First-principles data

Mg4Sc5Ni [P4/mmm] | DFT (LDA) | bulk elastic modulus: 60 GPa
In3PAs2 [Imm2], +1.6% biaxial strain in the (001) plane | GFN1-xTB (tight binding) | volume per atom: 27.8 A^3/atom
Sc₉Al₃N₂ [P3̄m1], -1.5% isotropic strain within the (0001) plane | DFT-r2SCAN | lattice parameter along the a axis: 6.165 Å | unit-cell parameter c: 7.731 Å | calculated density: 3.351 g cm⁻³ | mean NN distance: 2.371 Å | shortest Sc nearest-neighbour distance: 2.173 Å | maximum first-shell bond length around scandium: 2.189 Å
Sr2CuF6 [Cmce], +1% uniaxial strain along [100] | DFT-PBEsol | theoretical band gap: 1.35 eV
La₃Y₂LuO₉ [P3m1], -2.25% isotropic strain within the (101̄0) plane | DFT-r2SCAN | electron effective mass m*: 2.00 m₀
Sn8GePb7 [P-4], -2.4% biaxial strain in the (110) plane | PET-MAD-S 1.6 (machine-learned potential) | volume per atom: 36.3 A^3/atom
IrGe [P2₁3] | rev-vdW-DF2 (remark: doubtful: it includes the strain energy of another functional's geometry) | formation energy from the elements: -0.15 eV/atom [lab value: IrGe (Pnma): formation enthalpy -66.2 kJ/mol (by direct synthesis calorimetry)]
Sc₅P₄S [I4/mmm], under 9 GPa | r2SCAN+rVV10 | volume per atom: 17.1 A^3/atom